First-principles data

Compound	Space group	System	lab value	Functional	Remark	Volume [Å³/atom]
SrMgSeTe	R3m	-	-	PET-OMat-S (machine-learned potential)	-	28.9
KNbO$_{2}$S	P4mm	+3% biaxial strain in the (001) plane	-	MACE-MPA-0 (machine-learned potential)	-	20.2
Zn$_{2}$SSe	R$\bar{3}$m	-	-	PBE	-	18.1
CaNi$_{2}$As$_{2}$O$_{8}$	R$\bar{3}$	-	-	PBE+U	-	12.0
NbTi$_{3}$O$_{8}$	Immm	-	-	PET-OMat-S (machine-learned potential)	-	11.1
Pb2ZrTiO6	Pmm2	+1.2% biaxial strain in the (010) plane	-	PBE	-	14.6
CoRuGeSi	P4mm	-3% biaxial strain in the (110) plane	-	MACE-MPA-0 (machine-learned potential)	-	12.6
GeSi$_{5}$N$_{8}$	I$\bar{4}$	at 8 GPa	-	PBEsol	-	9.6
HfNbSiGe	Pmmm	-	-	PET-OMat-S (machine-learned potential)	-	17.5
MgZn$_{5}$O$_{6}$	Cm	-	-	MACE-MPA-0 (machine-learned potential)	-	12.4
TaW$_{2}$Mo	P2/m	+0.75% biaxial strain in the (001) plane	-	EAM (force field)	-	16.4
As$_{2}$Te$_{3}$	C2/m	+0.8% uniaxial strain along [100]	unstrained As2Te3 (C2/m): volume = 28.35 Å³/atom (300 K, diffraction)	PBE+D3(BJ)	-	27.6
ScTaGe$_{2}$Te$_{2}$	P4mm	-	-	PET-OMat-S (machine-learned potential)	-	21.1
BaMgHfTiO6	F-43m	-	-	r2SCAN	-	12.9
TiCu	P$\bar{6}$m2	-	TiCu (P4/mmm): volume = 14.08 Å³/atom (diffraction)	SCAN	-	14.0
TaSiC$_{2}$	P6$_{3}$mc	P3m1 order with 50% unlike pairs	-	PBE	-	12.5
wurtzite BP	-	-1% biaxial strain in the (0001) plane	unstrained BP (F-43m): volume = 11.68 Å³/atom (diffraction)	GFN1-xTB (tight binding)	-	11.8
Fe3AlB	Pm-3m	-	-	PET-OMat-S (machine-learned potential)	-	11.0
Fe4PtNi3	I4/mmm	-	-	PET-OMat-S (machine-learned potential)	-	12.0
Ga2AlAs3	I-4m2	+1% uniaxial strain along [110]	-	TPSS	-	23.4
AuAgPdSn	P3m1	-	-	PBEsol	-	20.3
Pb4SnSe5	R-3m	-	-	PBE	-	29.6
YInGaN$_{3}$	Imm2	-	-	PBEsol	-	12.2
rock-salt CoO	-	-	volume = 9.71 Å³/atom (diffraction)	PBEsol	not the ground state	9.0